Computed values

Task: estimate the MS-PBEl result for triclinic La$_{3}$CoC$_{4}$ (lanthanum cobalt carbide) [P$\bar{1}$].
Answer: volume 17.0 Å³ per atom

Task: estimate the r2SCAN result for tetragonal MgCdRh$_{8}$Zn$_{4}$Ge$_{2}$ [I4/mmm].
Answer: volume 13.9 Å³ per atom

Q: What does r2SCAN give for monoclinic Ba$_{2}$SrAl$_{2}$As$_{4}$ (barium strontium aluminum arsenide) [C2/m]?
A: The volume is 28.4 Å³ per atom.

Task: estimate the PET-MAD-S 1.6 (machine-learned potential) result for tetragonal intermetallic RhAg$_{2}$Zn$_{5}$ [I4/mmm].
Answer: volume 14.5 Å³ per atom

Q: What does PBEsol give for HfPdNiAl [P-3m1]?
A: The volume is 15.3 Å³ per atom.

Task: estimate the PBEsol result for monoclinic Sb$_{6}$Te$_{3}$Se [Pm].
Answer: volume 29.6 Å³ per atom

Q: What does LDA give for monoclinic Ca$_{2}$Sc$_{2}$AlSe$_{6}$ (calcium scandium aluminum selenide) [C2/m]?
A: The volume is 22.7 Å³ per atom.

Q: What does PBEsol give for fergusonite lutetium orthoniobate [C2/c]?
A: The volume is 11.7 Å³ per atom.

Task: estimate the r2SCAN result for monoclinic Pd$_{3}$Se$_{4}$ (palladium selenide) [C2/m].
Answer: volume 19.7 Å³ per atom

In the lab, TiCl3 (R-3) shows a volume of 24.04 Å³/atom (diffraction).
Task: estimate the rev-vdW-DF2 result for α-titanium(III) chloride.
Answer: volume 22.3 Å³ per atom

Q: What does PBEsol give for tetragonal MnPt$_{5}$P (manganese platinum phosphide) [P4/mmm]?
A: The volume is 14.8 Å³ per atom.

Q: What does PET-OMat-S (machine-learned potential) give for SrPdNiGa5 [Imm2]?
A: The volume is 18.6 Å³ per atom.

Q: What does PBEsol give for tetragonal FeCo$_{4}$Sb$_{4}$ (iron cobalt antimonide) [I4/m]?
A: The volume is 16.7 Å³ per atom.

When TiNi (P21/m) is measured, the volume is 13.73 Å³/atom (diffraction).
Task: estimate the PET-OMat-S (machine-learned potential) result for tetragonal nickel titanium (TiNi) [P4/nmm].
Answer: volume 13.6 Å³ per atom

Task: estimate the N12 result for tetragonal Ti$_{6}$CON [P4$_{2}$nm].
Answer: volume 12.1 Å³ per atom

Task: estimate the PET-MAD-S 1.6 (machine-learned potential) result for tetragonal intermetallic Mg$_{2}$Y$_{3}$Ag [P4/mmm].
Answer: volume 26.3 Å³ per atom

Q: What does PBEsol give for Ti6CrGa5 [Immm]?
A: The volume is 14.9 Å³ per atom.

Q: What does r2SCAN+D3(BJ)-ATM give for Ba4SrAu [P21/m]?
A: The volume is 52.9 Å³ per atom.

Q: What does MS1 give for rhombohedral Rb$_{2}$KCu$_{3}$AsP [R3m]?
A: The volume is 26.5 Å³ per atom.

Q: What does PBEsol give for Ta6W [C2/m]?
A: The volume is 17.4 Å³ per atom.

Q: What does r2SCAN+SOC give for orthorhombic intermetallic AuCu$_{2}$Zn [Pmm2]?
A: The volume is 13.5 Å³ per atom.

Q: What does PET-OMAD-S (machine-learned potential) give for monoclinic niobium diphosphide (NbP$_{2}$) [C2/m]?
A: The volume is 15.6 Å³ per atom.

Q: What does r2SCAN give for tetragonal Cs$_{2}$VF$_{4}$ (cesium vanadium fluoride) [I4/mmm] (remark: not the ground state)?
A: The volume is 19.1 Å³ per atom.

Task: estimate the HSE06 result for tetragonal Ti$_{2}$PtGe$_{2}$ (titanium platinum germanide) [P4/mbm].
Answer: volume 15.6 Å³ per atom